DFT (PBEsol) predicts that NbW2B6 (space group R-3m) has a volume of 8.8 Å³ per atom.
In experiments on CoCl2 (R-3m), the optical gap is 3.35 eV (single crystal, charge-transfer absorption edge). QSGW predicts that CdCl2-type CoCl2 has a computed band gap of 7.76 eV.
PET-MAD-S 1.6 (machine-learned potential) gives ordered Rb0.5Li0.5HBrCl (space group C2) (C2 order with 22% unlike pairs) a volume of 25.4 Å³ per atom.
mBEEF predicts that Mg4Pt2GaPb (space group P-6m2) has a reflectance at 589 nm of 56.34 %, a refractive index at 589 nm of 3.111, an extinction coefficient at 589 nm of 3.406, a refractive index at 193 nm of 1.294 and an extinction coefficient at 193 nm of 1.978.
DFT (r2SCAN) predicts that Ni4Cu5Sn3 (space group P3m1) has a density of 9.460 g/cm³, a mean distance to the nearest neighbour of 2.559 Å, a lattice constant a of 4.224 Å, a lattice constant c of 10.32 Å and a mean distance from the Sn site to its 8 nearest neighbours of 2.586 Å.
PET-OMat-S (machine-learned potential) gives ordered Cd0.5Hg0.5S0.25Se0.5Te0.25 (space group Amm2) a lowest optical phonon at the zone centre (negative if imaginary) of 17.17 cm⁻¹.
BEEF-vdW gives Sc6Sn2N (space group P-3m1) a density of states within about 0.2 eV of the Fermi level of 1.303 states/eV per atom.
AM05+U gives LiCaBN2 (space group I-4m2) a mean electron effective mass of 0.55 electron masses.
DFT (r2SCAN) gives ZrHf4Co (space group P4/mmm) (-1.2% uniaxial strain along [001]) a volume of 20.0 Å³ per atom.
hybrid DFT (HSE06) gives ordered PbS0.5Te0.5 (space group Fddd) (I41/amd order) a computed band gap of 0.77 eV.
rSCAN predicts that NaBrF2 (space group R-3m) (-2.4% biaxial strain in the (0001) plane) has a volume of 17.4 Å³ per atom.
DFT (PBEsol) gives ordered CoAl0.5In0.5O4 (space group P-1) a net magnetic moment of 0.33 μB per atom.
HSE12s+SOC gives Sc4BiSe3 (space group I4/mmm) a density of states within about 0.2 eV of the Fermi level of 0.411 states/eV per atom.
GW (G0W0@HSE06) predicts that BaGe3O4 (space group P-62c) (+1.6% biaxial strain in the (10-10) plane) has a computed smallest direct gap of 3.794 eV.
DFT (r2SCAN) predicts that V3GaC (space group Pm-3m) has a density of states within about 0.2 eV of the Fermi level of 0.764 states/eV per atom, a spin polarisation near the Fermi level of 21.98 % and a largest spin moment on one atom of 0.829 μB.
hybrid DFT (HSE06) predicts that Sc2InTe (space group R-3m) has a density of states within about 0.2 eV of the Fermi level of 0.384 states/eV per atom, a mean Fermi velocity of 5.381 10⁵ m/s, a shear modulus (Hill average) of 29.49 GPa, a Young's modulus (Hill average) of 76.86 GPa, an elastic constant C11 of 96.97 GPa and an elastic constant C12 of 33.06 GPa.
LDA+U gives NiRe2O8 (space group P-3) (spins parallel) a net magnetic moment of 0.18 μB per atom.
HSEsol gives ScTa2Ga4 (space group I4/mmm) a computed band gap of 0.00 eV.
DFT (PBEsol) predicts that Li2RhGa (space group F-43m) (+1.2% biaxial strain in the (001) plane) has a density of 5.840 g/cm³, a mean distance to the nearest neighbour of 2.583 Å, a shortest distance from Li to its first shell of neighbours of 2.583 Å, a longest distance from Li to its first shell of neighbours of 2.583 Å and a strain normal to the (001) plane of -1.427 %.
DFT (PBEsol) predicts that BaNiBr6 (space group R-3m) has a formation energy of -1.09 eV per atom.
DFT (r2SCAN) predicts that LiLu2NbO6 (space group P21/c) (remark: doubtful) has a hole mass (harmonic mean over directions) of 2.793 m_e.
AM05 predicts that Na3GaI4 (space group I4/mmm) has a mean electron effective mass of 0.30 electron masses.
WC predicts that MgTi2N (space group C2/m) (on the lattice of MgZr2N) has a computed band gap of 0.00 eV.
DFT (PBEsol) gives ordered Ba0.5Sr1.5YO3 (space group C2) a density of states within about 0.4 eV of the Fermi level of 0.233 states/eV per atom.
mBEEF gives ordered Y2Ga0.5In0.5N3 (space group C2/m) a hole mass (harmonic mean over directions) of 0.580 m_e.
hybrid DFT (HSE06) predicts that NbPd2 (space group Immm) (at 12 GPa) has a computed band gap of 0.00 eV.
DFT (r2SCAN) gives Pb5ZnSTe5 (space group P3m1) a computed smallest direct gap of 1.195 eV.
DFT (PBEsol) gives CaFeSb2 (space group P4/nmm) (at 3 GPa) (remark: doubtful) a magnetocrystalline anisotropy (positive for an easy axis) of -0.048 meV/atom.
DFT (PBEsol) predicts that LaCdPS (space group R-3m) has a hole mass (harmonic mean over directions) of 0.632 m_e, a shear modulus (Hill average) of 28.05 GPa, a Young's modulus (Hill average) of 73.75 GPa, an elastic constant C11 of 106.5 GPa and an elastic constant C12 of 54.99 GPa.
hybrid DFT (HSE06) predicts that LiGa3 (space group Pm-3m) has a density of states within about 0.4 eV of the Fermi level of 0.244 states/eV per atom.
DFT (r2SCAN) predicts that CaPdP (space group P63/mmc) has a density of states within about 0.2 eV of the Fermi level of 0.571 states/eV per atom.
DFT (LDA) gives ScGaN2 (space group Cm) (on the lattice of ScAlN2) a hole mass (harmonic mean over directions) of 0.337 m_e.